{"compound": "Pu2N2Se", "space_group": "P-3m1", "method": "DFT (r2SCAN)", "cohesive energy E_c [eV per atom]": 5.42, "mass density [g/cm³]": 11.09}
{"compound": "Fm-3m MgS(100) on R-3 Ba2BiSbO6(01-12)", "method": "r2SCAN+rVV10 with HSE06 band edges", "VBO (MgS relative to Ba2BiSbO6) [eV]": 0.05, "CBO (MgS relative to Ba2BiSbO6) [eV]": 1.29}
{"compound": "rhombohedral Na4Ce3TbS8", "space_group": "R-3m", "method": "DFT (r2SCAN)", "average Bader volume of Na [Å^3]": 9.7, "average Bader volume of Ce [Å^3]": 20.2, "average Bader volume of Tb [Å^3]": 16.4, "average Bader volume of S [Å^3]": 34.3}
{"compound": "Ra3IrO6", "space_group": "C2/m", "method": "r2SCAN + SOC", "orbital magnetic moment of iridium with spins along the b axis [μB]": -0.024, "Ir orbital moment for magnetization along [101] [μB]": -0.022}
{"compound": "monoclinic MnPd4Sb", "space_group": "C2/m", "method": "r2SCAN + SOC", "MCA constant [MJ/m³]": 0.038, "magnetic anisotropy ΔE [meV per magnetic atom]": 0.023}
{"compound": "cubic Mo3Sb7", "space_group": "Im-3m", "method": "optB88-vdW", "ΔH_f [eV per atom]": 0.04}
{"compound": "rhombohedral TlGdTe2", "space_group": "R-3m", "method": "r2SCAN + SOC", "orbital contribution to the Gd magnetic moment with spins oriented along [0.36 0.73 1] [μB]": 0.024}
{"compound": "Bi12GeO20(110) (I23) covered by AlGaAs2(112) (P-4m2) [zincblende (110)]", "method": "r2SCAN+rVV10 with HSE06 band edges", "remark": "this method missed its lab check", "CBO (AlGaAs2 relative to Bi12GeO20) [eV]": 0.01}
{"compound": "orthorhombic CrRh3", "space_group": "Pmmn", "method": "r2SCAN + SOC", "MCA constant [MJ/m³]": 0.44, "magnetic anisotropy ΔE [meV per magnetic atom]": 0.15}
{"compound": "monoclinic ZrO2", "space_group": "P21/c", "system": "Ti_{Zr}-V_{O}", "method": "hybrid DFT (HSE06)", "(3+/2+) charge transition level above the VBM [eV]": 0.27}
{"compound": "CuAu-type CuInS2", "system": "Cu_{In}", "method": "hybrid DFT (HSE06)", "(−/2−) charge transition level above the VBM [eV]": 0.82, "(−/2−) charge transition level below the CBM [eV]": 0.41}
{"compound": "tetragonal WFeRhPt", "space_group": "I-4m2", "method": "r2SCAN + SOC", "m_orb(Rh) for M ∥ a [μB]": 0.001}
{"compound": "EuIrGa2", "space_group": "Cmcm", "method": "DFT (r2SCAN)", "Ir NQCC (absolute value) [MHz]": 293, "highest pure quadrupole resonance frequency of iridium [MHz]": 147}
{"compound": "In0.375Al0.5625Ga0.0625N/In0.375Al0.1875Ga0.4375N heterojunction, strained to ZnO (0001)", "method": "HSE06 + SOC", "remark": "the electron barrier from the first layer into the second missed its lab check", "CBO (In0.375Al0.1875Ga0.4375N relative to In0.375Al0.5625Ga0.0625N) [eV]": -0.348}
{"compound": "beta-NaFeO2-type MgSnN2", "system": "O_{N}, 4a position, fractional coordinates 0.08, 0.62, 0.38, equilibrated with the crystal's decomposition phases", "method": "r2SCAN with HSE06 band edges", "ΔE_f(q = +1) with the Fermi energy at the VBM [eV]": -0.36}
{"compound": "cubic LiI", "observed": "LiI (Fm-3m): highest zone-centre phonon 144 cm⁻¹ (film, far-infrared transmission)", "method": "B3LYP", "remark": "without LO-TO splitting", "ω_max(Γ) [cm⁻¹]": 28}
{"compound": "monoclinic In2(BF4)F", "space_group": "Cm", "method": "r2SCAN+rVV10 shifted to the HSE06 gap", "direct absorption coefficient at 589 nm [per μm]": 24}
{"compound": "cubic ZnNiCr4S8", "space_group": "F-43m", "method": "DFT (r2SCAN)", "Curie point temperature [K]": 191, "magnetic transition temperature (MFA) [K]": 270, "Weiss constant θ [K]": -43, "magnon stiffness constant D [meV Å²]": 119, "exchange stiffness [pJ/m]": 1.9}
{"compound": "rhombohedral V2WCo9", "space_group": "R3m", "method": "r2SCAN + SOC", "orbital contribution to the W magnetic moment with spins oriented along the c axis [μB]": 0.004, "m_orb(W) for M ∥ a [μB]": 0.004}
{"compound": "Cu2CdSiTeSe3", "space_group": "Cm", "method": "DFT (r2SCAN)", "Cu rms displacement from equilibrium along a, ⟨u_a²⟩^(1/2), at 298 K [Å]": 0.136, "r.m.s. amplitude of vibration of copper parallel to the b axis at 298 K [Å]": 0.133, "Cu c-axis RMS displacement at 298 K [Å]": 0.139, "Cd rms displacement from equilibrium along a, ⟨u_a²⟩^(1/2), at 298 K [Å]": 0.124, "r.m.s. amplitude of vibration of cadmium parallel to the b axis at 298 K [Å]": 0.131, "Cd c-axis RMS displacement at 298 K [Å]": 0.135}
{"compound": "Mn2Co4GaSi", "space_group": "R-3m", "method": "DFT (r2SCAN)", "a* (CIELAB colour)": 1}
{"compound": "monoclinic K2IrOs3O12", "space_group": "C2", "method": "DFT (r2SCAN)", "Ir NQCC (absolute value) [MHz]": 278, "highest pure quadrupole resonance frequency of iridium [MHz]": 139}
{"compound": "PdAu2Zn3", "space_group": "P4/mmm", "system": "197Au Mössbauer spectrum", "method": "DFT (r2SCAN)", "gold quadrupole splitting Δ [mm/s]": 0.20, "V_zz(Au) [×10²¹ V/m²]": 1.86, "asymmetry parameter of the electric field gradient at Au": 0.00}
{"compound": "monoclinic BaAgNbS4", "space_group": "P21/m", "method": "r2SCAN + SOC", "intrinsic Seebeck coefficient at 900 K [μV/K]": 346}